Calculated properties

a KRhF6(11-20) slab (R-3) (3.7 Å thick film) was studied in HSE12s, where its ionization potential equals 10.24 eV.

a MgPb2Sn2S5(11-20) slab (R3m) (4.0 Å thick film) was studied in r2SCAN, where its ionization potential equals 5.07 eV.

Within r2SCAN, a KYO2(11-20) slab (P63/mmc) (8.6 Å thick film) is found to have an ionization potential of 3.26 eV.

a Pb4SnSe2Te3(010) slab (Imm2) (12.6 Å thick film) was studied in PBEsol, where its ionization potential equals 4.37 eV.

an ordered Mg0.2Cd0.8O(110) slab (I4/mmm) (9.3 Å thick film) was studied in PBEsol, where its ionization potential equals 4.76 eV.

an ordered Mg0.25Hg0.5Zn0.25S(11-20) slab (R3m) (6.0 Å thick film) was studied in r2SCAN, where its ionization potential equals 6.09 eV.

The (100) surface of Cu2SnS3 (Cmc21) (11.4 Å film) was studied in MS1, where its ionization potential equals 4.89 eV. Experiment gives Cu2SnS3 (Cc) an ionisation energy of 5.18 eV (powder, photoemission yield spectroscopy).

Within r2SCAN, the (110) surface of Pb3SnSe4 (P4/mmm) (6.1 Å film) is found to have an ionization potential of 4.46 eV.

Within r2SCAN+rVV10, an isolated sheet of Sn2O3 (R-3) (1 layer thick) is found to have an ionization potential of 5.90 eV.

a SrGaN(100) slab (P4/nmm) (3.8 Å thick film) was studied in HSE06 (remark: doubtful: this k-mesh is coarse for a metal), where its ionization potential equals 2.72 eV.

Within vdW-DF3-opt2, the (311) surface of CaF2 (Fm-3m) (6.5 Å film) is found to have an ionization potential of 8.34 eV. In experiments on CaF2 (Fm-3m), the ionisation energy is 11.96 eV (printed as work function, counted from valence band top).

Se substituting for F (2-fold site) in a sheet of PtOF2 (1 in 16) was studied in SOGGA (remark: doubtful), where its ionization potential equals 7.10 eV.